Computed values

Formula  Symmetry  System  experimental value  Method  Result
AlCo3Mo2  P4/mmm, #123  -  -  LDA  computed energy band gap 0.00 eV
CoB  I4_1/amd, #141  (001) plane strained biaxially by -0.5%  -  HSE06  near-Fermi-level density of states (DOS, window half-width ≈ 0.2 eV) 0.273 states/eV per atom; strain energy 0.739 meV atom⁻¹; average in-plane stress (tensile positive) -3.099 GPa
TiHf4N4  I4/m, #87  -  -  BEEF-vdW  formation energy -1.51 eV/atom
ScB4N5  I-4, #82  -  -  PBEsol  elastic stiffness c13 210.9 GPa; elastic stiffness c33 524.0 GPa; elastic stiffness c44 170.0 GPa; polycrystalline Poisson's ratio ν (Hill average) 0.291; vL (polycrystal) 11.57 km/s; S-wave velocity of the polycrystalline material 6.287 km/s
Sn4Co2Pd  C2/m, #12  (100) plane strained biaxially by +0.8%  -  HISS  computed energy band gap 0.00 eV
ReMo2S4Se2  Cm, #8  external pressure of 1 GPa  -  r²SCAN+D3(BJ)  longest Mo bond length in the first coordination shell 2.526 Å; volumetric change -2.421 %
AgAl5  Pmma, #51  -  -  PBEsol  lowest zone-center optical phonon frequency (negative if imaginary) 65.70 cm^-1
ZnMgO2  P3m1, #156  -  ZnMgO2 (alloy, P63mc): band gap = 4.5 eV (film)  PBE0@PBE  computed energy band gap 4.36 eV
rock-salt CaO  -  -  band gap = 6.9 eV (rocksalt)  GW (G₀W₀@HSE06)  computed energy band gap 6.63 eV
Nb2CrCN2  P-3m1, #164  -  -  r2SCAN  density 7.388 g/cm³; average nearest-neighbour interatomic distance 2.142 Å; unit cell dimension a 3.103 Å; c 7.491 Å; mean distance d_avg of the 6 nearest atoms from the Cr site 2.123 Å
Si5Ge4Sn  Imm2  at 6 GPa  -  GFN1-xTB (tight binding)  volume per atom 22.2 Å³ per atom
L10 RhV  -  -  -  BEEF-vdW  near-Fermi-level density of states (DOS, window half-width ≈ 0.2 eV) 1.159 states/eV per atom; average electron speed at the Fermi level 4.184 10⁵ m/s
Sn2NbS5Se  P3m1, #156  under uniaxial strain of -1.5% in the [11-20] direction  -  r²SCAN+rVV10  unit cell dimension a 3.588 Å; c 18.00 Å; density 4.756 g/cm³; average nearest-neighbour interatomic distance 2.542 Å; minimum first-shell distance around S 2.501 Å; longest S bond length in the first coordination shell 2.562 Å
rock-salt CdS  Fm-3m, #225  external pressure of 7.5 GPa  CdS (F-43m) at ambient pressure: volume = 24.81 Å³/atom (diffraction)  HSE06  volume per atom 18.8 Å³ per atom
Al5Co  P4/mmm, #123  in the AgAl5 lattice  -  r2SCAN  near-Fermi-level density of states (DOS, window half-width ≈ 0.2 eV) 0.426 states/eV per atom; VRH shear modulus G 31.22 GPa; Hill-averaged Young's modulus 80.57 GPa; elastic stiffness c11 165.0 GPa; elastic stiffness c12 27.01 GPa; elastic stiffness c13 22.16 GPa
TaO2  I41/a  -  -  HSE06  lowest zone-center optical phonon frequency (negative if imaginary) 57.07 cm^-1